DFT results

| compound | symmetry | case | functional | remark | atomic volume [Å³ per atom] | experiment |
|---|---|---|---|---|---|---|
| Mg3CdO4 | Pmmm, no. 47 | - | r2SCAN | - | 10 | - |
| HfFeRhTl | F-43m, no. 216 | - | r2SCAN-L | - | 16 | - |
| Cd4S3Se | Pmc2_1, no. 26 | - | Stillinger-Weber (force field) | - | 26 | - |
| Zn2MoO4 | C2/c, no. 15 | - | PBEsol | - | 13 | - |
| NaSbS2 | C2/m, no. 12 | biaxial ε∥ = +1.5%, (001) plane | r2SCAN | - | 24 | unstrained NaSbS2 (P-1): volume = 23.95 Å³/atom (diffraction) |
| Cd3Pb3Se2Te4 | Cm, no. 8 | - | PBEsol | - | 32 | - |
| Hf2PdAs4 | P-4m2, no. 115 | - | PET-OMAD-S (machine-learned potential) | - | 18 | - |
| TlCoCl3 | P6_3/mmc, no. 194 | spin-parallel state | PBEsol | - | 23 | - |
| Ni6CoSi7 | P4/mmm | -0.5% biaxial strain in the (100) plane | r2SCAN | - | 11 | - |
| 1T-PtS2 | P-3m1 | +2% biaxial strain in the (10-10) plane | HSE06+D3 | - | 19 | unstrained PtS2 (P-3m1): volume = 18.26 Å³/atom (diffraction) |
| Cu3S2Se | R3m | - | PBEsol | - | 18 | - |
| Ba2SrAg3In9 | Fmm2, no. 42 | - | r2SCAN | - | 28 | - |
| SrMg2Sb2O8 | R-3 | +2.25% biaxial strain in the (0001) plane | r2SCAN | - | 14 | - |
| HfVSn2S8 | P3m1, no. 156 | magnetic moments reversed on every other (0001) plane | HSE06+D3(BJ) | - | 21 | - |
| Co3InSn2 | P4mm, no. 99 | - | rev-vdW-DF2 | - | 17 | - |
| NbOBrI2 | C2/m | - | rev-vdW-DF2 | - | 29 | - |
| AgCdGaTe2Se | Cc, no. 9 | biaxial ε∥ = +3%, (100) plane | MACE-MPA-0 (machine-learned potential) | - | 32 | - |
| Ir3B2 | Imma, no. 74 | - | MACE-MPA-0 (machine-learned potential) | - | 12 | - |
| Hf4SnC3 | P6_3/mmc, no. 194 | - | TPSS | - | 15 | - |
| Hg6Cu | R-3m | - | vdW-DF3-opt1 | - | 22 | - |
| BaMg2LaFe | P4/mmm, no. 123 | - | r2SCAN | - | 29 | - |
| RhCuIn3 | I4mm, no. 107 | - | r2SCAN | - | 19 | - |
| CdSnSb2 | Amm2, no. 38 | - | r2SCAN | - | 35 | - |
| PbCd4S5 | Imm2, no. 44 | - | HSE06 | - | 27 | - |
| Ti2WAl2 | C2/m, no. 12 | pressure: 5 GPa | PET-OMat-S (machine-learned potential) | - | 16 | - |
| MgAl2Se4 | I-4, no. 82 | - | MACE-MPA-0 (machine-learned potential) | - | 26 | - |
| Zr5Cu3 | P4/mmm, no. 123 | - | EAM (force field) | doubtful: it relaxed to a cell whose proportions differ from the given one's by over 8% | 18 | - |
| Mn4Fe8CoNi | C2, no. 5 | - | MACE-MPA-0 (machine-learned potential) | - | 11 | - |
| C6H10O3 | P3_2, no. 145 | - | r2SCAN+D4 | - | 8 | volume = 8.81 Å³/atom (180 K, diffraction) |
| Cd4GeTe5 | R-3m, no. 166 | - | SevenNet-l3i5 (machine-learned potential) | - | 29 | - |
| TiVO4 | I-4m2 | +1.5% biaxial strain in the (001) plane | PET-OMat-S (machine-learned potential) | - | 12 | - |
| Hf2ZrTiN4 | C2/m | -2% uniaxial strain along [100] | r2SCAN | - | 11 | - |